Computed values

According to PET-OMATPES (a learned potential that was trained on r2SCAN), at its own relaxed structure and not DFT's, scheelite SrWO4 in I4_1/a has a volume of 14.7 Å³ per atom.
According to HSE, K3B6O10Cl in R3m has a volume of 13.1 Å³ per atom. Measurements on K3B6O10Cl (R3m) find a volume of 12.91 Å³/atom (293 K, diffraction).
At the revPBE+D3 level, CuCrO2 in R-3m shows a volume of 10.7 Å³ per atom. In experiments on it, the volume is 10.91 Å³/atom (diffraction).
At the r2SCANh level, Pb3BiV3O12 in Cc shows a volume of 16.4 Å³ per atom.
According to r2SCAN+D4, LaIr3 in R-3m has a volume of 18.4 Å³ per atom.
At the BLYP level, spinel CuRh2S4 shows a volume of 18.3 Å³ per atom. When CuRh2S4 (Fd-3m) is measured, the volume is 16.76 Å³/atom (diffraction).
According to r2SCAN-L, FeGa3 in P4_2/mnm has a volume of 15.8 Å³ per atom. As measured, FeGa3 (P42/mnm) has a volume of 16.12 Å³/atom (diffraction).
At the r2SCAN0 level, monoclinic TaNi3 shows a volume of 12.2 Å³ per atom. In experiments on TaNi3 (Pmmn), the volume is 12.34 Å³/atom (diffraction).
According to HSE, chalcopyrite CdSiP2 has a volume of 21.2 Å³ per atom.
According to SCAN, CaZn2 in Imma has a volume of 20.2 Å³ per atom.
According to HSE, ZnTe in F-43m has a volume of 29.1 Å³ per atom. Experiment gives it a volume of 28.22 Å³/atom (diffraction).
According to revPBE+D3, Tl2Te3 in Cc (remark: D3 may have made this false) has a volume of 36.0 Å³ per atom. As measured, it has a volume of 32.91 Å³/atom (diffraction).
According to rVV10, Pd in Fm-3m has a volume of 15.8 Å³ per atom. Experimentally, it has a volume of 14.75 Å³/atom (diffraction).
According to SCAN, KAg2SbS3 in P-1 has a volume of 24.8 Å³ per atom. When it is measured, the volume is 24.70 Å³/atom (293 K, diffraction).
At the MACE-MPA-0 (a learned potential that was trained on PBE), at its own relaxed structure and not DFT's level, NbAu2 in P6/mmm shows a volume of 17.5 Å³ per atom. In the lab, it shows a volume of 16.69 Å³/atom (diffraction).
According to BEEF-vdW, sphalerite (ZnS) has a volume of 20.5 Å³ per atom. Experiment gives it a volume of 19.78 Å³/atom (diffraction).
At the revTPSS level, CdCr2Se4 spinel shows a volume of 22.3 Å³ per atom. In experiments on it, the volume is 22.07 Å³/atom (diffraction).
According to vdW-DF2, CoGa3 in P4_2/mnm has a volume of 17.9 Å³ per atom. Measurements on it find a volume of 15.64 Å³/atom (diffraction).
At the vdW-DF2 level, bismuthinite (Bi2S3) shows a volume of 29.0 Å³ per atom. Measurements on Bi2S3 (Pnma) find a volume of 25.36 Å³/atom (diffraction).
At the vdW-DF-cx level, rock salt LaP shows a volume of 26.9 Å³ per atom. When LaP (Fm-3m) is measured, the volume is 27.18 Å³/atom (diffraction).
At the LDA level, FeTe2O5Br in P21/c (remark: it relaxed far from the starting structure) shows a volume of 15.2 Å³ per atom. As measured, FeTe2O5Br (P21/c) has a volume of 16.67 Å³/atom (291 K, diffraction).
At the SCAN level, B3 AlSb shows a volume of 29.3 Å³ per atom. In the lab, AlSb (F-43m) shows a volume of 28.86 Å³/atom (diffraction).
At the HSE level, ZrS3 in P2_1/m shows a volume of 22.6 Å³ per atom.
At the BEEF-vdW level, Zr2InC MAX phase in P63/mmc shows a volume of 18.6 Å³ per atom.
According to vdW-DF-cx, CaZn2N2 in P-3m1 has a volume of 12.1 Å³ per atom.
According to revPBE+D3, Be in P6_3/mmc has a volume of 7.1 Å³ per atom. When it is measured, the volume is 8.11 Å³/atom (diffraction).
At the vdW-DF-cx level, marcasite-type FeSe2 shows a volume of 16.2 Å³ per atom. Experimentally, FeSe2 (Pnnm) has a volume of 16.61 Å³/atom (diffraction).
According to PBE0, HoNiSb in F-43m has a volume of 20.7 Å³ per atom. Experiment gives HoNiSb (F-43m) a volume of 20.74 Å³/atom (diffraction).
At the rVV10 level, Cs2HfF6 in P-3m1 shows a volume of 19.3 Å³ per atom. When Cs2HfF6 (P-3m1) is measured, the volume is 19.65 Å³/atom (diffraction).
According to r2SCAN-L, beta-PbF2 has a volume of 17.5 Å³ per atom. As measured, it has a volume of 17.46 Å³/atom (diffraction).
At the vdW-DF-cx level, Mo in Im-3m shows a volume of 15.4 Å³ per atom. Experimentally, it has a volume of 15.57 Å³/atom (diffraction).
At the SCAN level, CrS in C2/c shows a volume of 16.8 Å³ per atom. Experimentally, CrS (P63/mmc) has a volume of 14.81 Å³/atom (diffraction).